## AlGaAs2 (#156)
GFN1-xTB (tight binding) results
volume: 23 Å³/atom

## δ-AuSn (P63/mmc)
DFT (PBEsol) results
volume: 23 Å³/atom
expt.: volume 22.35 Å³/atom (diffraction)

## Al4Y4Ge3Si (#38), +2% biaxial strain in the (001) plane
DFT (PBEsol) results
volume: 20 Å³/atom

## ZrHf4C5 (#166), -2.25% biaxial strain in the (0001) plane
PET-OMAD-S (machine-learned potential) results
volume: 12 Å³/atom

## W2GaCuO8 (#3), -3% uniaxial strain along [100]
PET-OMat-S (machine-learned potential) results
volume: 11 Å³/atom

## CdMgSe2 (#156)
DFT (PBE) results
volume: 28 Å³/atom

## Ga3In3Lu2 (#25)
PET-OMAD-S (machine-learned potential) results
volume: 21 Å³/atom

## NiCo3GeSi3 (#146)
PET-OMat-S (machine-learned potential) results
volume: 11 Å³/atom

## SiGe (#51), -1% biaxial strain in the (010) plane
AM05 results
volume: 21 Å³/atom

## Mo2WTa3 (#38), -0.75% uniaxial strain along [010]
EAM (force field) results
volume: 17 Å³/atom

## wurtzite boron monoarsenide
DFT (PBEsol) results
volume: 14 Å³/atom
expt.: BAs (F-43m): volume 13.63 Å³/atom (diffraction)

## SnSi11 (#21)
GFN1-xTB (tight binding) results
volume: 17 Å³/atom

## metallic silver (Ag), at 12 GPa
EAM (force field) results
volume: 16 Å³/atom
expt.: Ag (Fm-3m) at ambient pressure: volume 16.87 Å³/atom (diffraction)

## NbHf3O8 (C222)
DFT (PBEsol) results
volume: 14 Å³/atom

## Ba4Bi3 (I-43d)
DFT-LDA results
volume: 40 Å³/atom
expt.: volume 41.94 Å³/atom (diffraction)

## AlScIn2N4 (#8), -2% uniaxial strain along [100]
r2SCAN meta-GGA results
volume: 14 Å³/atom